{"compound": "Hf₂ZrTi₂N₅", "space_group": "I4/mmm, tetragonal", "method": "PET-OMat-S (machine-learned potential)", "shear modulus (Hill average) [GPa]": 140.6, "Young's modulus (Hill average) [GPa]": 354.4, "elastic constant C11 [GPa]": 438.2, "elastic constant C12 [GPa]": 199.2, "elastic constant C13 [GPa]": 116.3, "elastic constant C33 [GPa]": 484.5}
{"compound": "TiNiSi₄", "space_group": "R3̄m, rhombohedral", "system": "aluminum-for-nickel substitution (Al(Ni)), 1 in 4", "method": "PBEsol", "substitution energy [eV]": 3.32}
{"compound": "Ag2GaSn", "space_group": "P-6m2", "system": "(11-20) surface, 8.1 Å film", "method": "PBEsol", "remark": "doubtful: it includes the strain energy of another functional's geometry", "surface energy [J/m2]": 0.59}
{"compound": "(010)-oriented ordered Sc₀.₈In₀.₂N surface", "space_group": "Immm, orthorhombic", "system": "9.0 Å film", "method": "HSE06", "calculated band gap [eV]": 1.84}
{"compound": "Zr₆C₅N", "space_group": "P3̄m1, trigonal", "system": "neutral vacancy on the zirconium sublattice (V(Zr)) (site 1 of 3), 36-atom cell", "method": "PBEsol", "mean outward shift of the defect site's first shell of neighbours [Å]": 0.139, "largest shift of a host atom [Å]": 0.152}
{"compound": "zinc-blende AlAs", "space_group": "F-43m", "method": "GW (G0W0@PBE)", "calculated band gap [eV]": 1.92, "measured": "band gap = 2.23 eV (4 K)"}
{"compound": "antifluorite magnesium germanide", "system": "silver-for-magnesium substitution (Ag(Mg)), 1 in 32", "method": "r2SCAN", "lattice constant a [Å]": 6.363, "mean distance from the doped site to its 4 nearest neighbours [Å]": 2.812, "change in volume per atom [%]": -0.190}
{"compound": "ordered Hf₀.₆Zr₀.₄N", "space_group": "Immm, orthorhombic", "method": "AM05", "remark": "doubtful: it includes the strain energy of another functional's geometry", "formation energy [eV/atom]": -1.84}
{"compound": "(010)-oriented Na₂CoGaO₄ surface", "space_group": "C2/m, monoclinic", "system": "5.9 Å film", "method": "vdW-DF-cx", "ionization potential [eV]": 3.32}
{"compound": "hcp hafnium", "space_group": "P6₃/mmc, hexagonal", "method": "r2SCAN", "density of states within about 0.4 eV of the Fermi level [states/eV per atom]": 0.782}
{"compound": "AlSb (aluminum antimonide)", "system": "slab model of the (110) surface, about 13 Å thick, with P for the outermost Sb", "method": "PBEsol", "electron affinity [eV]": 4.42}
{"compound": "ordered Si₀.₅Ge₀.₅", "space_group": "C2/m, monoclinic", "system": "antimony-for-germanium substitution (Sb(Ge)) (site 3 of 3), 5.56% Sb", "method": "GFN1-xTB (tight binding)", "calculated widest gap near the Fermi level [eV]": 0.250, "calculated gap between filled and empty levels [eV]": 0.000, "measured": "Si0.5Ge0.5 (alloy, amorphous): optical gap = 1.43 eV (film, hydrogenated a-Si,Ge:H, about 50 at.% Ge, magnetron sputtered, Tauc plot)"}
{"compound": "rock-salt ScN", "space_group": "Fm-3m", "system": "neutral N vacancy, 32-atom cell, Sc-rich", "method": "r2SCAN", "formation energy [eV]": -0.41}
{"compound": "ordered Hf₀.₅Zr₀.₅S₂", "space_group": "P3̄m1, trigonal", "method": "PBE+D3(BJ)", "volume [Å³/atom]": 21.6}
{"compound": "In₃GaAl₂Sb₆", "space_group": "Cm, monoclinic", "system": "neutral vacancy on the antimony sublattice (V(Sb)) (site 6 of 6), 36-atom cell", "method": "PBEsol", "calculated gap between filled and empty levels [eV]": 0.000}
{"compound": "Hf₆Co₃NiSi₆", "space_group": "Cm, monoclinic", "method": "PBEsol", "volume [Å³/atom]": 14.8}